DFT results

Y₃BCl₃ in I4₁32, (310) slab by r²SCAN → surface formation energy 0.7 J m⁻²
LiNi3Ga4 in Im-3m by r²SCAN → bulk modulus B 142 GPa
ZrSnTe in P4/nmm by r²SCAN+rVV10, for its lowest face → γs 0.56 J m⁻², WF 4.74 eV
Sc₄V₂₃PtGe₂₄ in C2 by r²SCAN → bulk modulus B 139 GPa
CaY₂O₂ in I4/mmm by r²SCAN+rVV10 → bulk modulus B 44 GPa
AcHf2N3 in P-3m1 by r²SCAN → bulk modulus B 190 GPa
Mg₁₅PtS₁₆ in Im-3m by r²SCANh → ρ 3.17 g/cm^3, energy relative to competing phases 67 meV atom⁻¹
Ba₃Y₂O₆ in I4/mmm by a learned potential, on slabs that it relaxed and DFT didn't → average surface energy of the equilibrium crystal shape from slabs relaxed with a machine-learned potential rather than DFT 0.82 J m⁻², Wulff area fraction of the main facet family from slabs relaxed with a machine-learning potential but not with DFT 52 %, flatness of the Wulff polyhedron based on surface slabs relaxed only with a machine-learned force field 1, equilibrium crystal shape (ECS) elongation from MLFF-relaxed slabs without DFT relaxation 1.01, ECS sphericity from MLFF-relaxed slabs without DFT relaxation 0.91
SmCuSn in P63mc by r²SCAN (remark: 4f moments left out) → net spin moment 0.0 μB per atom
WBe₈Si₇As₁₂P₄ in P1 by r²SCAN (remark: the magnetic order is undecided) → largest atomic magnetic moment 1.02 Bohr magnetons, Js 0.04 T
Li3MnCr2O6 in P-1 by r²SCAN → surface oxygen vacancy formation energy 4.78 eV
terbium tantalate (TbTaO₄) in P2/c, non-spin-polarized by r²SCAN+rVV10 → ΔEf -3.6 eV atom⁻¹
Sr₃Pd₃In in Cmcm, (010) slab by RPBE → RPBE-calculated adsorption energy E_ads for OH -1.68 eV
Ag₂CdSiTe₃S in Cm by r²SCAN+rVV10 → net spin moment 0.0 μB per atom
orthorhombic tin selenide in Pnma by optB86b-vdW → cell volume per atom 27 Å3/atom; vs lab value: SnSe (Fm-3m): volume = 27.27 Å³/atom (diffraction)
La₃CoZn in C2/m by r²SCAN → net spin moment 0.0 μB per atom
Y₂ScNi in Pnma by PBEsol → net spin moment 0.0 μB per atom
Sc5Ge4 in Pnma by PBEsol → ρ 4.98 g/cm^3, energy relative to competing phases -5 meV atom⁻¹, total density of states (TDOS) at EF 0.62 per eV per atom
Sc₅Te₂ in C2/m by r²SCAN+rVV10 → cell volume per atom 23 Å3/atom
CoNi₁₂Ge₃ in P4/mmm by r²SCAN → mean formation energy of a set of vacancies 1.16 eV
GdY₃Te₄I₄ in Cmm2 by r²SCAN → bulk modulus B 14 GPa
ordered Zr₀.₅Ti₂.₅N₂ in C2/m by r²SCAN → net spin moment 0.0 μB per atom
KLuZnSe3 in Cmcm by r²SCAN → ρ 5.33 g/cm^3, energy relative to competing phases 15 meV atom⁻¹, cohesion energy 3.96 eV atom⁻¹
Hg₂Nb₂O₇ pyrochlore by G0W0 with spin-orbit coupling → calculated electronic band gap 1.8 eV; vs lab value: band gap = 1.8 eV (n-type electrode)
ZrTi₄N in C2/c, (20-1) slab, slab: large by r²SCAN → E_ads of OH (r2SCAN) -2.848 eV
SrMnN₂ in P2₁/c by r²SCAN → bulk modulus B 92 GPa
Fe2Co2Al in I4/mmm, (103) surface by r²SCAN → surface formation energy 2.8 J m⁻²
AlB2-type MnB2 in P6/mmm by r²SCAN → net spin moment 0.0 μB per atom; vs lab value: saturation moment per atom = 0.19 μB (per Mn atom, corrected for Mn3B4 impurity)
Mg4Cu in C2/m by r²SCAN → bulk modulus B 44 GPa
perovskite BaZrS3 in Pnma by r²SCANh → net spin moment 0.0 μB per atom
Ta₄Co₄Si₇ in I4/mmm by r²SCAN → calculated electronic band gap 0.0 eV
HfNbC₂ in R3m, (01-18) slab by r²SCAN → surface formation energy 2.5 J m⁻²